Calculated properties

crystal & space group & functional & result & lab value \\
\hline
VOCl (vanadium(III) oxychloride) & No. 59 & vdW-DF3-opt2 & V/N 15 Å3/atom & volume = 16.44 Å³/atom (diffraction) \\
magnesium aluminate spinel & - & r²SCANh & c33 290 GPa; c44 158 GPa; c66 158 GPa & C44 = 154.8 GPa (spinel, single crystal, 298 K, adiabatic, synthetic crystal, ultrasonic pulse-echo-overlap) \\
CeRu4Sb12 & Im-3 & revPBE+D3 & V/N 23 Å3/atom & - \\
alpha-indium(I) chloride & No. 198 & BEEF-vdW & cell parameter a 12.936 Å & a = 12.368 Å (diffraction) \\
SrCu2O2 & No. 141 & r²SCAN+D4 & V/N 14 Å3/atom & - \\
Cr23C6 & No. 225 & LAK & computed band gap 0.0 eV & band gap = 0 eV (metallic, no gap) \\
trirutile zinc antimonate & - & rVV10 & computed direct gap E_g^dir 0.31 eV & band gap = 3.35 eV (powder, UV-vis diffuse reflectance) \\
perovskite potassium tantalate & - & BLYP & ΔH_f -2.8 eV atom⁻¹ & formation enthalpy = -1408 kJ/mol (perovskite, powder, calorimetry) \\
HoVO4 (holmium orthovanadate) & No. 141 & DFT-PBEsol & V/N 13 Å3/atom & volume = 12.98 Å³/atom (diffraction) \\
Heusler Ni2TiGa & Fm-3m & r²SCAN-L & ΔH_f -0.5 eV atom⁻¹ & formation enthalpy = -170 kJ/mol (298 K, direct reaction calorimetry) \\
pyrochlore Y2Ti2O7 & Fd-3m & r²SCANh & K_0 210 GPa & bulk modulus = 204 GPa (high-pressure X-ray diffraction) \\
Hg3Se2Br2 & No. 12 & hybrid DFT (HSE06) & cell parameter a 18.103 Å; lattice parameter b 9.845 Å; c lattice constant 9.981 Å; interaxial angle β 90.85 ° & a = 17.529, b = 9.408, c = 9.775 Å (on the paper's own axes) \\